DFT results

## Ni4BSi in P4/mmm
optB88-vdW results
density of states within about 0.2 eV of the Fermi level: 0.351 states/eV per atom

## Ta3Bi4 in I4/mmm
MACE-MPA-0 (machine-learned potential) results
bulk modulus: 26 GPa

## GaAl2As3 in P3m1, +1.2% isotropic strain within the (0001) plane
r2SCAN+D3(BJ) results
hole mass (harmonic mean over directions): 0.244 m_e

## LuAlO3 in R3m
LDA results
electron effective mass: 1.29 electron masses

## ScHf2NbC4 in P2/m
r2SCAN results
density of states within about 0.2 eV of the Fermi level: 0.142 states/eV per atom

## Au2Co2TeO6 in C2/m, +3% isotropic strain within the (010) plane
OFR2 results
magnetic moment: 0.55 μB per atom

## Li3UO4 in Pmmm
PBEsol+U+SOC results
magnetic moment: 0.08 μB per atom

## Cs3TcO4 in I-42m
mTASK results
calculated band gap: 1.59 eV

## Re3Pt12Cu in P4/mmm
HSE06 results
volume: 14.8 Å³ per atom

## CeLaCd3Pb3 in P-4m2, -2.4% biaxial strain in the (100) plane
r2SCAN results
volume: 26.5 Å³ per atom

## Cd3Be5Te8 in R3m
HSE06 results
calculated band gap: 2.01 eV

## Sn5C4O in Immm, +3% biaxial (001) strain at constant perpendicular cell length
r2SCAN results
mean distance to the nearest neighbour: 2.388 Å
shortest distance from C to its first shell of neighbours: 2.361 Å
longest distance from C to its first shell of neighbours: 2.541 Å

## Ruddlesden–Popper Li2SrNb2O7 in I4/mmm, -0.5% isotropic strain within the (001) plane
HSE06 results
volume: 11.7 Å³ per atom
measured: unstrained Li2SrNb2O7 (I4/mmm): volume 11.76 Å³/atom (diffraction)

## Y5Nb2O12 in C2/m
MACE-MPA-0 (machine-learned potential) results
formation energy: -3.42 eV per atom

## ZrSn2SSe5 in P3m1
r2SCAN+rVV10 results
volume: 25.7 Å³ per atom

## RbIrF6 (rubidium hexafluoroiridate(V)) in R-3m
HSE06 results
calculated band gap: 1.85 eV

## C9H6CrO3 (benzene chromium tricarbonyl) in P2_1/m
LDA results
electron effective mass: 3.13 electron masses

## Co6HfZrTiSi6 in Fmm2
TM results
density of states within about 0.4 eV of the Fermi level: 0.548 states/eV per atom

## MnFeCo6Ga4 in I4/mmm
r2SCAN results
remark: doubtful
magnetic moment: 0.81 μB per atom

## Cs3Ag3As2 in R-3m
MACE-MPA-0 (machine-learned potential) results
lowest optical phonon at the zone centre (negative if imaginary): 25.54 cm⁻¹

## Y2GeC in P6_3/mmc
HSE06 results
formation energy: -0.58 eV per atom

## Zr2Sn3S2Se8 in P3m1
HSE06+D3 results
volume: 25.8 Å³ per atom

## ordered AlSb0.5As0.5 in R-3m
r2SCAN results
formation energy: -0.16 eV per atom

## TiMoIr2Co4 in Cmmm
PBEsol results
density: 13.09 g/cm³
mean distance to the nearest neighbour: 2.569 Å
lattice constant a: 7.263 Å
lattice constant b: 7.296 Å
lattice constant c: 3.659 Å
mean distance from the Ti site to its 12 nearest neighbours: 2.581 Å